First-principles data

Calculations on the (1 0 0) surface of Cu2La2O5 (space group Pbam, No. 55) (10.8-Å-thick slab) with PBEsol yield a work function of 3.40 eV.

With r2SCAN, we obtain for a two-dimensional (2D) nanosheet of ordered HfS0.5Se1.5 (space group P2/m, No. 10) (2 monolayers) a hole mass (harmonic mean over directions) of 0.204 m_e.

With WC, we obtain for Y_{La} (11-fold site) in Cu2Ni5La5 (space group C2/m, No. 12) (1/15 substitution) a density of states within about 0.4 eV of the Fermi level of 0.707 states/eV per atom.

Calculations on the (1 1 0) surface of ordered AgCl0.5Br0.5 (space group I-42d, No. 122) (8.5-Å-thick slab) with TASK yield an electron affinity of 4.01 eV.

Calculations on neutral Pt_{Y} in ZnPt2Y (space group P4/mmm, No. 123) (relative to the pure elements, supercell of 32 atoms) with HSE06 (remark: doubtful: it includes the strain energy of another functional's geometry) yield a formation energy of 2.43 eV.

Calculations on TcMnHg2F12 (space group C2/m, No. 12) with rev-vdW-DF2 (remark: doubtful: the cell isn't fully relaxed) yield a net magnetic moment of 0.17 μB/atom.

With TASK, we obtain for D022 Pd3V (space group I4/mmm, No. 139) a density of states within about 0.4 eV of the Fermi level of 0.870 states/eV per atom, a spin polarisation near the Fermi level of 46.78 % and a largest spin moment on one atom of 2.270 μB.

With PET-OMat-S (machine-learned potential), we obtain for Sn2Au3 (space group Fdd2, No. 43) a lowest optical phonon at the zone centre (negative if imaginary) of 26.39 cm⁻¹.

Calculations on neutral In_{Mn} in InMnV6 (space group Pm-3, No. 200) (supercell of 32 atoms) with r2SCAN yield a mean outward shift of the defect site's first shell of neighbours of 0.154 Å and a largest shift of a host atom of 0.167 Å.

With MACE-MPA-0 (machine-learned potential), we obtain for the (10-10) surface of Sn2Al3CoLa3 (space group P-62m, No. 189) (19.2-Å-thick slab) a surface energy of 0.73 J/m2.

Calculations on S_{O} in SnCrO2 (space group R-3m, No. 166) (1/14 substitution) with HISS yield a density of states within about 0.4 eV of the Fermi level of 0.101 states/eV per atom, a spin polarisation near the Fermi level of -2.11 %, a net spin moment of the cell of 20.85 μB and a largest spin moment on one atom of 2.649 μB.

With optPBE-vdW, we obtain for the (1 1 0) surface of CoMnTiGe (space group F-43m, No. 216) (6.1-Å-thick slab) a largest spin moment on one atom of 2.590 μB.

Calculations on a neutral In vacancy in Ag5InSn (space group P4/mmm) (28-atom cell, from the pure elements) with r2SCAN (remark: doubtful) yield a formation energy of 1.11 eV.

In experiments on SrH4N2 (I41/amd), the volume is 11.58 Å³/atom (diffraction). With optPBE-vdW, we obtain for SrH4N2 (space group I41/amd) a volume of 11.9 Å³/atom.

Calculations on Si_{In} (site 2 of 2) in In4Ag15Au (space group P4/mmm, No. 123) (1/8 substitution) with r²SCAN+D3(BJ)-ATM+SOC yield a density of states within about 0.4 eV of the Fermi level of 0.291 states/eV per atom.

Calculations on the (0 1 0) surface of AgBa (space group Pnma, No. 62) (9.7-Å-thick slab) with PET-OMAD-S (machine-learned potential) yield a surface energy of 0.42 J/m2.

With PBEsol, we obtain for ordered Hg0.6Zn0.4Te (space group Imm2, No. 44) a lowest optical phonon at the zone centre (negative if imaginary) of 21.63 cm⁻¹.

With LDA, we obtain for the (1 1 0) surface of Al4Mn (space group I4/m, No. 87) (13.2-Å-thick slab) a net magnetic moment of 0.34 μB/atom.

With optB88-vdW, we obtain for In_{Mg} in Rh2Mg (space group Fd-3m, No. 227) (1/8 substitution) (remark: doubtful: it includes the strain energy of another functional's geometry) a substitution energy of 0.34 eV.

Calculations on neutral Ge_{Si} in ordered Ge0.9Si0.1 (space group I-4, No. 82) (Si-rich limit, 40-atom supercell) with PBEsol yield a formation energy of -0.03 eV.

With PBEsol, we obtain for the (001) surface of Ca2SiO4 (space group C2/c) (8.9 Å film) an ionization energy of 6.54 eV.

Calculations on the (0 1 0) surface of SnZnAsSb (space group Cc, No. 9) (4.3-Å-thick slab) with r2SCAN yield a surface energy of 0.48 J/m2.

Calculations on the (11-20) surface of Pt2HfO6 (space group P-31m, No. 162) (10.4-Å-thick slab) with SevenNet-0 (machine-learned potential) yield a surface energy of 1.08 J/m2.

With PBEsol, we obtain for Ru substituting for Os in OsSi (space group Pm-3m) (1 in 16) a substitution energy of -0.58 eV.